Simulation summary

V<sub>2</sub>NbC (Cmcm) was studied in r²SCAN, where its compression modulus equals 256 GPa. AlInTe<sub>3</sub> (Cc) was studied in HSE, where its theoretical smallest direct band-gap energy E<sub>g</sub>,dir equals 1.81 eV. The (110) facet of Al<sub>2</sub>ZnRh<sub>3</sub> (P4/mmm) was studied in r²SCAN, where its specific surface energy equals 2.16 J m⁻². Within r2SCAN+rVV10, SnGaS<sub>3</sub> (P-31m) is found to have a formation energy per atom of -0.40 eV/atom. V<sub>2</sub>Bi<sub>24</sub>O<sub>41</sub> (P222) was studied in r²SCAN, where its ε(0) equals 49.3. Within r2SCAN's bands with HSE06's correction to the gap (with spin-orbit coupling), chalcopyrite copper aluminum ditelluride (temperature: 600, carriers: electrons, doping: 19) is found to have a theoretical energy gap including spin-orbit interaction of 2.09 eV. When CuAlTe2 (I-42d) is measured, the band gap is 2.06 eV. zinc-blende AlP (F-43m) was studied in perturbation theory (r2SCAN), where its ε<sub>∞</sub> (AMSET input) equals 7.3. MoSc<sub>2</sub> (Cmcm) was studied in r²SCAN, where its ratio of the second-largest to the largest principal plasma energy equals 0.88, its solar absorptance of a flat surface equals 44 %, its visible light transmittance of a film 10 nm thick equals 24 %, its plasmonic FOM (−Re ε/Im ε) at 633 nm equals 0.00, its reflectance (633 nm) equals 49 % and its difference in reflectivity between polarization directions at a wavelength of 633 nm equals 9 points. Al<sub>5</sub>AgSe<sub>8</sub> (P-42m) was studied in HSE, where its κ<sub>ph</sub> at room temperature along the most thermally conductive direction, from the BTE at the HSE06 level equals 3.69 W/m·K. Within BSE on r2SCAN, ordered Mg<sub>0.2</sub>Cd<sub>0.8</sub>S (I-4) is found to have a S K-edge linear dichroism of 0.01 Mb and an E<sub>CBM</sub> − E<sub>peak</sub> for the first S K-edge XANES peak (BSE) of -1.1 eV. Within Slack's formula on r2SCAN+D3's elastic constants, chalcopyrite CuAlS2 (I-42d) is found to have a Slack-model lattice thermal conductivity κ<sub>L</sub> at room temperature of 5.11 W/m·K. In<sub>5</sub>Pt<sub>2</sub>Ba (Immm) was studied in r²SCAN, where its net spin moment equals 0.00 μB per atom. Within r2SCAN+rVV10, InAsTe<sub>3</sub> (R3m) is found to have a volume of 29.9 A^3/atom. Within HSE, Ca<sub>3</sub>WO<sub>6</sub> (tricalcium tungstate) (P2<sub>1</sub>/c) is found to have a theoretical VBM–CBM gap of 4.76 eV. When it is measured, the band gap is 3.6 eV (powder, diffuse reflectance). PdLi<sub>3</sub>H<sub>2</sub> (P-3m1) was studied in r²SCAN, where its plasma energy ħω_p (r2SCAN) equals 4.22 eV, its r2SCAN resistivity of a square wire of width 8 nm at room temperature equals 13.7 μΩ cm, its phonon-limited resistivity at 77 K from the Ziman formula (r2SCAN) equals 0.94 μΩ cm, its Drude relaxation time at room temperature (r2SCAN) equals 42.5 fs, its temperature coefficient of resistivity (TCR) due to electron-phonon scattering at room temperature equals 0.395 % per K and its maximum-to-minimum directional resistivity ratio from the r²SCAN functional equals 51.03. Within r²SCAN, the (11-20) facet of Zn<sub>6</sub>Au<sub>4</sub>Sr (P-6m2) is found to have a specific surface energy of 0.90 J m⁻². Within r2SCAN+rVV10, CuRhBa<sub>2</sub> (P6<sub>3</sub>/mmc) is found to have a volume of 34.5 A^3/atom. Within r²SCAN, IrZrLa (P4/nmm) is found to have a volume of 24.9 A^3/atom. rhombohedral BiAlO3 (R3c) was studied in r²SCAN, where its formation energy per atom equals -2.26 eV/atom. Within r²SCAN, AlCdLa (C2/m) is found to have a compression modulus of 58 GPa. Within Boltzmann equation in r2SCAN+rVV10, Sn2Te3 (R-3m) is found to have a mean relative phonon linewidth at room temperature (BTE, r2SCAN) of 2.07 %. Within r²SCAN, Y8P3S4 (R-3m) is found to have a volume of 23.0 A^3/atom. NiAs<sub>2</sub>O<sub>4</sub> (P4<sub>2</sub>/mbc) was studied in Boltzmann equation in r2SCAN+U, where its relative contribution of phonon coherences to the lattice thermal conductivity at room temperature (BTE, r2SCAN+U) equals 5.00 % and its mean relative phonon linewidth at room temperature (BTE, r2SCAN+U) equals 1.50 %. CuCrTeO6 (P42nm) (temperature: 300) was studied in Boltzmann equation in the hybrid HSE06 (remark: without scattering by spins), where its average lattice thermal conductivity at room temperature from the Boltzmann transport equation (HSE06) equals 29.16 W/m·K, its lattice contribution to the thermal conductivity at room temperature, minimized over direction (Boltzmann equation, HSE06 hybrid functional) equals 26.82 W/m·K and its ratio of maximum to minimum directional lattice thermal conductivity at room temperature from the Boltzmann transport equation with HSE06 equals 1.26. Within HSE, calcium metagermanate wollastonite is found to have a theoretical smallest direct band-gap energy E<sub>g</sub>,dir of 5.51 eV. Within r2SCAN with independent particles and HSE06's gap, LiSbS<sub>2</sub> (R-3) is found to have a spread in the absorption edge across light polarizations of 0.28 eV, a high-frequency dielectric constant ε<sub>∞</sub> in the independent-particle approximation of 8.73, a photovoltaic efficiency limit for an absorber thickness of 500 nm of 13.5 % and an optical absorption coefficient α at 589 nm of 1.13 per μm. Within a thermal average over PBEsol's bands (fitted to HSE06's, with spin-orbit coupling), WS<sub>2</sub> (tungsten disulfide) (P6<sub>3</sub>/mmc) is found to have a conduction-band conductivity mass m*<sub>σ</sub> based on HSE06 band energies of 0.471 mₑ. Pt<sub>3</sub>Ho (Pm-3m) was studied in linear response in r2SCAN, where its electron-phonon coupling constant equals 0.29. Within r2SCAN+U, with HSE06's ε∞, Cu5V2O10 (P21/c) is found to have a max. Gamma-point phonon frequency (incl. LO/TO splitting) of 1032 cm^-1 and a static birefringence of 1.055. Within the Bethe-Salpeter equation for an X-ray absorption spectrum (on r2SCAN's bands), Dy<sub>3</sub>SbO<sub>3</sub> (C2/m) (remark: at one of O's 3 sites) is found to have a BSE absorption cross-section at the first O K-edge peak of 2.23 Mb. Within r²SCAN, ScMgCsS<sub>3</sub> (Cmcm) is found to have a rigidity modulus of 21 GPa and a modulus of elasticity in tension of 51 GPa. MgLi<sub>8</sub> (I4/mmm) was studied in r²SCAN, where its formation energy per atom equals -0.01 eV/atom.